First-principles data

When N3O4Sc3Ti2 (#119) is calculated with PBEsol, the average volume per atom is 11.2 A^3/atom.

We ran HSE06@PBE on monoclinic aluminium niobate (#12) (+1% uniaxial strain along [100], other dimensions held) and found that its calculated Eg (direct) is 5.845 eV.

We ran PBEsol on AlCTa3 (#221) and found that its Poisson's ratio from the Hill-averaged bulk and shear moduli is 0.465, its isotropic aggregate VP is 4.394 km/s, its isotropic aggregate VS is 1.130 km/s and its θD from elastic constants is 154.4 K.

We ran PBE+D3(BJ) on S5Se3Sn4 (#156) (+0.8% biaxial strain in the (0001) plane) and found that its average volume per atom is 23.9 A^3/atom.

We ran HSE06 on S4Se3Zn7 (#160) and found that its calculated Eg (direct) is 2.609 eV.

When HgTe2Zn (#160) (+1% biaxial strain in the (0001) plane) is calculated with PET-OMAD-S (machine-learned potential), the lowest zone-centre optic mode frequency (negative when imaginary) is 23.70 cm-1.

When Co2MoTi3 (#42) is calculated with SevenNet-0 (machine-learned potential), the E_f is -0.39 eV per atom.

We ran LAK on a sheet of MoSe2 and found that its average two-dimensional elastic modulus E2D is 103.0 N/m.

When GeO4Sn (#14) (+1% biaxial strain in the (001) plane, other dimensions held) is calculated with PBE, the CBM effective mass is 0.16 m_e.

When Se (P3121) (+2% biaxial strain in the (0001) plane, other dimensions held) is calculated with HSE06, the calculated Eg (direct) is 1.334 eV. When unstrained Se (P3221) is measured, the smallest direct gap is 1.95 eV (at an unstated temperature).

When AgCuAl (C2/m) is calculated with PBE, the average DOS within approximately ±0.2 eV of the Fermi level is 0.243 states/eV per atom.

We ran LDA on indium(I) bromide (#221) and found that its E_f is -0.78 eV per atom. Experiment gives InBr (Cmcm) a formation enthalpy of -175 kJ/mol (298 K).